Calculations on IrFeMn<sub>6</sub>Ge in Pmn2<sub>1</sub> with DFT-r2SCAN yield a mean atomic volume of 13.6 Å³ per atom.

With DFT-r2SCAN, we obtain for Ag<sub>3</sub>Zr<sub>4</sub> in I4/mmm a mean atomic volume of 20.6 Å³ per atom.

Calculations on zinc tellurite in Pnma with DFT-r2SCAN yield a mean atomic volume of 12.2 Å³ per atom. Measurements on ZnTeO3 (Pbca) find a volume of 14.46 Å³/atom (diffraction).

With r2SCAN+rVV10, we obtain for TaNaCs<sub>2</sub>Te<sub>4</sub> in I-42m a mean atomic volume of 40.7 Å³ per atom.

Calculations on FeCoRbF<sub>7</sub> in P4mm with DFT-r2SCAN yield a mean atomic volume of 15.1 Å³ per atom.

With HSEsol, we obtain for Si<sub>2</sub>As<sub>2</sub>Se<sub>7</sub> in Imm2 a mean atomic volume of 32.7 Å³ per atom.

With DFT-r2SCAN, we obtain for Mn<sub>2</sub>TlF<sub>6</sub> in Fm-3m a mean atomic volume of 14.7 Å³ per atom.

Calculations on Be<sub>2</sub>Zr in P4<sub>2</sub>/mmc with DFT-r2SCAN yield a mean atomic volume of 13.7 Å³ per atom.

With DFT-r2SCAN, we obtain for In<sub>4</sub>Tl<sub>2</sub>AuAg<sub>2</sub> in I4/mmm a mean atomic volume of 25.0 Å³ per atom.

With DFT-r2SCAN, we obtain for BaLaF5 in I41md a mean atomic volume of 15.2 Å³ per atom.

With DFT-r2SCAN, we obtain for Os<sub>11</sub>W<sub>4</sub>Gd<sub>4</sub> in R-3m a mean atomic volume of 17.0 Å³ per atom.

With DFT-PBE, we obtain for FeK<sub>3</sub>S<sub>4</sub> in Fmm2 a mean atomic volume of 28.4 Å³ per atom.